DFT results

With r2SCAN, we obtain for Fe₆ScB₆ [Cmmm, No. 65] a ΔH_f of -0.30 eV per atom.
Calculations on the (110) face of VNi₃S₄ [P4̄3m, No. 215] (nonmagnetic calculation) with PBE yield an electron work function of 5.34 eV.
Calculations on the Ir/Co₂/Os₁/Ag₂ stack under +0.5% strain with PBEsol yield a strain energy per unit area of the magnetic layer and its cap of 1.65 J m-2.
Calculations on SnIrCs [P4/nmm, No. 129] with PBE yield a magnetic moment of 0.00 μB per atom.
Calculations on Nb4N5 [I4/m] with r2SCAN yield a magnetic moment of 0.00 μB per atom.
Calculations on In₂NiLa [Cmcm, No. 63] with r2SCAN yield a magnetic moment of 0.00 μB per atom.
With r2SCAN+rVV10, we obtain for UN2 [Fm-3m] (no spin) a ΔH_f of -1.61 eV per atom.
With our DFT code (PBEsol), we obtain for Si: the Si(001) surface with 1 Sb, 1 Si and 3 H added, structure 951dc2 a relative energy (starting structure = 0) of -0.27 eV.
As measured, Al2ZnO4 (Fd-3m) has a formation enthalpy of -2067 kJ/mol (cubic). Calculations on Al₂ZnO₄ spinel with PBEsol yield a ΔH_f of -2.69 eV per atom.
Calculations on Te–Al in 3 µm of silicon, doped to 1.5e15 cm⁻³ with PBE plus HSE06's difference at one k-point, with HSE06 band edges yield a first level above the VBM of 0.984 eV and an E_CBM − E(last level) of 0.171 eV.
Calculations on the (0001) surface of Na2Cd3Cl8 [R-3m] with r2SCAN+rVV10 yield an ionisation energy of 6.62 eV.
With r2SCAN, we obtain for LiSi₈BO₁₈ [P1, No. 1] a ΔH_f of -2.90 eV per atom.
With VASP (PBEsol with hybrid band edges), we obtain for CuInSe2, doped with 10^18 cm⁻³ Cd, grown at 600 °C with anion share 1 and copper share 1 a log10 p (cm^-3) of 17.22, a log₁₀(compensating charge density/cm⁻³) of 20.25 and a supersaturation (μ − μ_sat) of -0.642 eV.
Calculations on the (010) surface of K4Li2BiSb [Pmma] with r2SCAN+rVV10 yield an electron affinity at the semilocal level of 1.40 eV and an IE (semilocal DFT) of 2.63 eV.
Calculations on the (001) face of Os₂BaSi₂ [I4/mmm, No. 139] (terminated at a different atomic plane) with r2SCAN yield a specific surface energy of 1.05 J m-2.
With learned potential, on a structure that it relaxed and DFT didn't, we obtain for the (101) face of RuSb [Pnma, No. 62] a hydrogen adsorption energy predicted by a machine-learning interatomic potential on a structure optimised by the potential rather than by DFT of -0.50 eV, an oxygen adsorption energy predicted by a machine-learning interatomic potential on a structure optimised by the potential rather than by DFT of 0.63 eV and a ΔE_H* − ΔE_O* (ML potential, geometry relaxed by the same potential and not by DFT) of -1.13 eV.
As measured, Ni2MnIn (Fm-3m) has a volume of 14.01 Å³/atom (diffraction). Calculations on Ni2MnIn [Fm-3m] with r2SCAN yield a cell volume per atom of 13.7 Å^3/atom.
With r2SCAN, we obtain for Cu₈ScBa [R3̄m, No. 166] (nonmagnetic calculation) a cell volume per atom of 17.4 Å^3/atom.
With r2SCAN, we obtain for Y₃O₄Cl [P4/mmm, No. 123] a cell volume per atom of 16.8 Å^3/atom.
Calculations on the (0001) face of TiCaBr₆ [P312, No. 149] with HSE06, with the vacuum from r2SCAN+rVV10 yield a HSE06 ionization potential of 7.68 eV and a HSE06 electron affinity of 5.08 eV.
With r2SCAN, we obtain for LaIrSn3 [P4/nmm] a ΔH_f of -0.52 eV per atom.
With r2SCAN, we obtain for GaV₄Ge₂Si [I4/mcm, No. 140] a magnetic moment of 0.00 μB per atom.
Calculations on SnGeO₃ [P2₁2₁2₁, No. 19] with HSE06+D3 yield a ΔH_f of -1.47 eV per atom.
With our DFT code (r2SCAN), we obtain for Be-doped CuGaS₂ (10^20.08 cm⁻³) grown at 950 °C with an anion share of 1 and a Cu share of 1 a supersaturation (μ − μ_sat) of -0.303 eV.
Calculations on IrCe [Cmcm, No. 63] with r2SCAN+rVV10 yield a density of 12.83 g/cm^3, a decomposition energy (negative if stable) of -71 meV/atom, an E_coh of 6.79 eV per atom and a total density of states (TDOS) at E_F of 1.08 per eV per atom.
With r2SCAN, we obtain for Co₂Y₂I [P6̄m2, No. 187] (face: (0 0 1)) a Wulff-shape surface energy Σγ_hkl A_hkl/ΣA_hkl of 0.65 J m-2, a percentage area of the main crystallographic form in the equilibrium habit of 58 %, an ECS flatness of 3.11, an elongation of the Wulff shape of 1, a Wulff shape sphericity Ψ of 0.76 and a contribution of {0001} to the surface area of the equilibrium crystal shape (ECS) of 58 %.
Calculations on aluminum deposited at 0.05 monolayers per second on the (100) face of aluminum at 270 K and −2% strain with PBE yield a step-descent barrier of 0.563 eV.
Calculations on Zn₂Cd₃S₅ [C2, No. 5] with r2SCAN+rVV10 yield a density of 4.63 g/cm^3, a decomposition energy (negative if stable) of 8 meV/atom and an E_coh of 3.13 eV per atom.
Calculations on AlSrLiF₆ (LiSAF) with an estimate of Eu²⁺'s light (r2SCAN+U ΔSCF and a learned potential's force constants) yield an estimated Stokes shift of divalent europium luminescence of 0.15 eV and an estimated FWHM of the Eu²⁺ emission band at 300 K of 154 meV.
With PBEsol interface line-up with HSE06 oxide band edges, we obtain for HfN on 2.4 nm HfO2 and 0.5 nm SiO2, oxygen plane with 2 N an effective workfunction of 4.12 eV.
With HSE06 multiphonon capture (equal parabolas, linear coupling) plus radiative capture, we obtain for C in Ga32In4N36 a log10 of the hole-capture rate coefficient of -5.48 cm³/s.
Experiment gives CdAl2S4 (I-4) a band gap of 4.2 eV (tetragonal, approximate). With HSE06, we obtain for defect chalcopyrite CdAl2S4 [I-4] a computed smallest direct gap of 4.00 eV.